Calculated properties

compound; symmetry; system; method; result; experiment
GaNbC₂; P6₃mc, #186; -; HSE06@PBE; theoretical E_gap 0.99 eV; -
Pb₆C₅; C2/m, #12; -; PBEsol; V/N 17.6 Å3/atom; -
Sr4MnSn3O12; P4/mmm; -; r2SCAN; largest on-site spin moment 3.030 μ_B; -
pyrochlore La₂Ti₂O₇; -; -; PBEsol; "theoretical density 5.788 g/cm3; mean nearest-neighbour (NN) spacing 2.055 Å; a 10.37 Å; average La-site bond length (8 nearest neighbors) 2.506 Å"; La2Ti2O7 (P21): density = 5.6 g/cm³
Ni3Si; Pm-3m; -; PET-OMat-S (machine-learned potential); softest optical mode frequency at q = 0 (negative if unstable) 190.8 1/cm; -
tetragonal CaMnO₃; -; -; vdW-DF-cx; theoretical lowest direct bandgap 0.449 eV; CaMnO3 (Pnma): optical gap = 1.55 eV (at room temperature, from the onset of optical conductivity)
CuAuO₂; R3̄m, #166; under 8 GPa; PBE; "a 2.970 Å; cell length c 18.22 Å; theoretical density 10.47 g/cm3; mean nearest-neighbour (NN) spacing 2.002 Å; relative volume variation -5.278 %"; -
tetragonal BaTiO₃; P4mm, #99; -0.75% biaxial strain parallel to (001); GW (G0W0 from PBEsol); theoretical lowest direct bandgap 3.873 eV; unstrained BaTiO3 (P4mm): smallest direct gap = 3.05 eV (298 K, optical absorption)
CdHg₂Zn₅Te₈; Pm, #6; -; LDA; V/N 29.3 Å3/atom; -
MgMn₆Sn₆; P6/mmm, #191; ferromagnetic order; LDA; net magnetization 1.02 Bohr magnetons per atom; -
ordered GaTe₀.₅Se₀.₅; R3m, #160; -; r²SCAN+D3(BJ); "theoretical density 5.249 g/cm3; mean nearest-neighbour (NN) spacing 2.495 Å; a 3.922 Å; cell length c 24.65 Å; average Ga-site bond length (4 nearest neighbors) 2.530 Å"; -
pyrite-type MgTe₂; -; +0.75% biaxial strain parallel to (111); PBE; "a 7.130 Å; theoretical density 5.123 g/cm3; mean nearest-neighbour (NN) spacing 2.856 Å; smallest first-neighbour distance of tellurium 2.790 Å; longest Te bond length in the first coordination shell 2.993 Å; strain component in the direction normal to (111) -0.502 %"; unstrained MgTe2 (Pa-3): a = 7.025 Å (diffraction)
Fe₃Co₂Mn; P4/mmm, #123; -; PBEsol; net magnetization 2.02 Bohr magnetons per atom; -
Fe2PtNi; Pmmm; -; EAM (force field); "Hill-averaged shear modulus GH 42.87 GPa; polycrystalline Young's modulus (Hill) 118.5 GPa; ν (Hill average) 0.382; polycrystalline P-wave velocity 4.179 km s⁻¹; polycrystalline shear wave velocity 1.828 km s⁻¹; Debye temperature derived from elastic moduli 269.7 K"; -
InGaAl₂N₄; P3m1, #156; -; r2SCAN; theoretical E_gap 1.68 eV; -
ordered Ga₀.₅Al₁.₅O₃; Cm, #8; uniaxially strained by -1% along [100]; WC; CBM effective mass 0.34 m_e; -